First-principles data

WC predicts that WMoN2 (Pmc21) (-2.4% biaxial strain in the (010) plane) has a cell volume per atom of 9.8 Å³/atom.
MACE-MPA-0 (machine-learned potential) gives monoclinic Y2HfZrO7 (Cm) a cell volume per atom of 13.9 Å³/atom.
PET-OMat-S (machine-learned potential) predicts that orthorhombic MnFeNi2 (Pmmm) ((100)-plane biaxial strain: -1%) has a cell volume per atom of 11.6 Å³/atom.
PET-OMat-S (machine-learned potential) gives hexagonal TiTaN2 (P-6m2) (at p = 4 GPa) a cell volume per atom of 10.0 Å³/atom.
PBEsol predicts that ZrMoN2 (R-3m) (at 5 GPa) has a cell volume per atom of 10.6 Å³/atom.
r2SCAN gives W3MoO12 (Cm) (+2.4% uniaxial strain along [100]) a cell volume per atom of 14.1 Å³/atom.
SevenNet-0+D3(BJ) (machine-learned potential) predicts that cubic Sr2Si (Fm-3m) has a cell volume per atom of 35.4 Å³/atom. When Sr2Si (Pnma) is measured, the volume is 33.35 Å³/atom (diffraction).
PBE predicts that rhombohedral ScAlO3 (R3c) has a cell volume per atom of 10.1 Å³/atom. In the lab, ScAlO3 (Pnma) shows a volume of 9.30 Å³/atom (293 K, diffraction).
PBEsol gives RbZrFeAs2 (I-4m2) (spins ferromagnetic) a cell volume per atom of 25.3 Å³/atom.
PET-OMAD-S (machine-learned potential) gives tetragonal HfZrGe2O8 (P422) ((001)-plane biaxial strain: +2.4%) a cell volume per atom of 10.5 Å³/atom.
PBEsol predicts that monoclinic ordered W0.25Mo0.75Si2 (C2/m) ((001)-plane biaxial strain: +0.8%) has a cell volume per atom of 13.5 Å³/atom.
rev-vdW-DF2 gives tetragonal MnSiF6 (P4/mmm) a cell volume per atom of 14.6 Å³/atom.
SevenNet-0+D3(BJ) (machine-learned potential) predicts that GeZrO4 (R-3m) has a cell volume per atom of 10.2 Å³/atom. When GeZrO4 (I41/a) is measured, the volume is 10.41 Å³/atom (diffraction).
SevenNet-0 (machine-learned potential) predicts that orthorhombic Zr3N2O3 (Cmcm) ((001)-plane biaxial strain: +1.2%) has a cell volume per atom of 15.0 Å³/atom.
RPBE predicts that alpha-NiS ((0001)-plane biaxial strain: +2%) has a cell volume per atom of 13.9 Å³/atom. In experiments on unstrained NiS (P63/mmc), the volume is 13.60 Å³/atom (diffraction).
r2SCAN predicts that hexagonal Ga3V3N8 (P-6) has a cell volume per atom of 12.9 Å³/atom.
PBEsol predicts that hexagonal Ag2GaBSi2 (P-6m2) has a cell volume per atom of 16.0 Å³/atom.
PBE gives tetragonal PdNiZn2 (P4/mmm) (+1.6% uniaxial strain parallel to [110]) a cell volume per atom of 13.4 Å³/atom.
PBEsol predicts that hexagonal Y2ScAlO6 (P-6m2) ((0001)-plane biaxial strain: -0.5%) has a cell volume per atom of 12.4 Å³/atom.
r2SCAN gives monoclinic ordered GaSe0.25S0.75 (Pm) a cell volume per atom of 23.7 Å³/atom.
r2SCAN+D3(BJ) gives hexagonal WMoS2Se2 (P-6m2) ((0001)-plane biaxial strain: +0.5%) a cell volume per atom of 19.3 Å³/atom.
r2SCAN gives spinel Co3S4 a cell volume per atom of 14.2 Å³/atom. As measured, it has a volume of 14.91 Å³/atom (diffraction).
PET-OMat-S (machine-learned potential) gives tetragonal PtNiSi2 (P4mm) a cell volume per atom of 13.3 Å³/atom.
LDA gives scheelite-type AgTcO4 (I41/a) a cell volume per atom of 12.2 Å³/atom. In the lab, it shows a volume of 13.84 Å³/atom (100 K, diffraction).